Relaxed structures from a DFT study of Ta on Hf's site in HfO2 (Pca21)

They can include metastable forms and reference structures, such as a clean host or a free molecule. Learned potentials proposed many of the starting structures, and made any amorphous part.

A periodic cell (Hf31O64Ta, charge -3), relaxed in r2SCAN with forces of up to 0.23 eV/Å left:
96
Lattice="10.4923 0 0 5.2462 -10.0601 0 5.2462 0 -10.1175" pbc="T T T"
Hf 15.867 -3.893 -10.111
Hf 10.647 -3.815 -10.098
Hf 13.048 -6.455 -9.894
Ta 11.01 -8.563 -9.839
O 14.529 -9.895 -8.892
O 19.775 -9.821 -8.92
O 17.158 -5.218 -8.85
O 9.279 -4.828 -8.874
O 11.9 -0.167 -8.881
O 11.913 -5.109 -8.778
O 14.534 -4.828 -8.811
O 6.619 -0.273 -8.832
O 16.418 -7.883 -8.311
O 8.578 -7.174 -8.311
O 5.948 -2.875 -8.277
O 11.226 -2.818 -8.304
O 8.582 -2.18 -8.332
O 13.835 -2.139 -8.288
O 13.78 -7.104 -8.048
O 10.992 -8.175 -7.763
Hf 12.927 -8.893 -7.597
Hf 18.231 -8.891 -7.644
Hf 10.383 -6.221 -7.609
Hf 15.584 -6.174 -7.565
Hf 7.707 -3.85 -7.592
Hf 12.996 -3.838 -7.561
Hf 10.324 -1.17 -7.608
Hf 5.087 -1.127 -7.631
O 9.102 -9.881 -6.364
O 14.371 -9.897 -6.365
O 9.112 -4.846 -6.352
O 11.751 -0.222 -6.371
O 6.481 -5.224 -6.307
O 11.748 -5.244 -6.295
O 14.367 -4.811 -6.279
O 6.513 -0.265 -6.295
O 7.211 -7.908 -5.836
O 15.084 -7.186 -5.759
O 7.206 -2.89 -5.757
O 12.426 -2.872 -5.756
O 4.565 -2.182 -5.774
O 9.812 -2.193 -5.802
O 9.811 -7.156 -5.712
O 12.494 -7.939 -5.629
Hf 10.706 -8.862 -5.114
Hf 15.92 -8.913 -5.142
Hf 8.066 -6.212 -5.069
Hf 8.071 -1.182 -5.053
Hf 13.324 -1.186 -5.088
Hf 13.34 -6.209 -5.021
Hf 5.446 -3.861 -5.019
Hf 10.683 -3.875 -5.038
O 9.307 -9.89 -3.856
O 14.563 -9.887 -3.852
O 6.723 -5.214 -3.761
O 11.946 -5.21 -3.776
O 9.317 -4.875 -3.808
O 14.6 -4.883 -3.756
O 6.68 -0.193 -3.788
O 11.907 -0.233 -3.833
O 5.939 -7.899 -3.442
O 8.582 -7.227 -3.298
O 3.332 -2.19 -3.268
O 8.603 -2.212 -3.268
O 11.157 -7.892 -3.224
O 13.832 -7.201 -3.216
O 11.192 -2.861 -3.23
O 5.962 -2.833 -3.25
Hf 7.656 -8.905 -2.628
Hf 5.075 -1.158 -2.551
Hf 12.923 -8.873 -2.536
Hf 5.152 -6.315 -2.452
Hf 10.256 -6.217 -2.475
Hf 7.718 -3.868 -2.47
Hf 12.948 -3.864 -2.511
Hf 10.31 -1.145 -2.478
O 14.153 -10.034 -1.417
O 9.026 -9.847 -1.315
O 3.802 -4.86 -1.254
O 9.109 -4.793 -1.28
O 6.362 -0.16 -1.269
O 6.943 -7.651 -1.184
O 11.687 -5.239 -1.25
O 6.381 -5.126 -1.226
O 1.217 -0.082 -1.246
O 4.45 -7.297 -0.758
O 12.349 -7.873 -0.723
O 9.657 -7.229 -0.672
O 1.898 -2.844 -0.73
O 7.153 -2.803 -0.723
O 4.509 -2.159 -0.747
O 9.808 -2.167 -0.683
Hf 10.623 -8.873 -0.017
Hf 13.296 -6.21 -0.006
Hf 2.754 -1.134 -0.032
Hf 8.05 -1.132 -0.006
